Simulation summary

At the MACE-MPA-0 (machine-learned potential) level, Cs2InScH6 [Fm-3m] shows a V/N of 19.2 Å³/atom.
At the DFT-PBEsol level, Mn4InAlB4 [Cmmm] (spins alternating (100) planes) shows a V/N of 9.6 Å³/atom.
At the DFT-PBE level, CuLi2S2 [P-4m2] (P-4m2 configuration, 67% heteroatomic pairs) shows a V/N of 17.3 Å³/atom.
At the PET-MAD-S 1.6+D3(BJ) (machine-learned potential) level, aktashite (As4Cu6Hg3S12) (uniaxially strained by -3% along [0001]) shows a V/N of 19.8 Å³/atom. In the lab, unstrained As4Cu6Hg3S12 (R3) shows a volume of 20.43 Å³/atom (diffraction).
According to DFT-r2SCAN, BiPSr3 [P-6m2] has a V/N of 43.1 Å³/atom.
At the PET-OMat-S (machine-learned potential) level, L12 TiPd3 [Pm-3m] shows a V/N of 15.1 Å³/atom. Experiment gives it a volume of 13.94 Å³/atom (diffraction).
At the PET-OMAD-S (machine-learned potential) level, K2La2O7Sr3 [Immm] (uniaxially strained by +1.2% along [100]) shows a V/N of 18.3 Å³/atom.
At the PET-MAD-S 1.6 (machine-learned potential) level, cubic perovskite BaO3Ti (uniaxially strained by +4.5% along [001]) shows a V/N of 13.0 Å³/atom. In experiments on unstrained BaO3Ti (Pm-3m), the volume is 12.86 Å³/atom (diffraction).
At the PBE+D3(BJ) level, CuO2 [Cmcm] (at 10 GPa) shows a V/N of 8.8 Å³/atom. Measurements on CuO2 (Fmmm) at ambient pressure find a volume of 18.93 Å³/atom (diffraction).
According to SevenNet-l3i5+D3(BJ) (machine-learned potential), HfZrGe2O8 [I-4] (+3% biaxial strain in the (001) plane) has a V/N of 10.9 Å³/atom.
According to SevenNet-l3i5 (machine-learned potential), Li2LuInO4 [I-4m2] has a V/N of 11.6 Å³/atom.
At the PET-OMat-S (machine-learned potential) level, pyrite-type CuS2 (uniaxially strained by -2% along [111]) shows a V/N of 16.2 Å³/atom. Measurements on unstrained CuS2 (Pa-3) find a volume of 16.17 Å³/atom (diffraction).
At the DFT (LDA) level, theta-NTa [P-6m2] (+1.5% isotropic strain within the (0001) plane) shows a V/N of 10.7 Å³/atom. In the lab, unstrained NTa (P-6m2) shows a volume of 10.78 Å³/atom (diffraction).
At the DFT-PBEsol level, AlAs4GaIn2 [P3m1] (at a pressure of 1.5 GPa) shows a V/N of 24.9 Å³/atom.
At the r2SCAN+rVV10 level, CdH2O2 [P-3m1] shows a V/N of 9.7 Å³/atom. In the lab, CdH2O2 (Cm) shows a volume of 9.85 Å³/atom (diffraction).
According to rev-vdW-DF2, S3Se3Sn8Te2 [Pm] (uniaxially strained by +1.5% along [100]) has a V/N of 28.1 Å³/atom.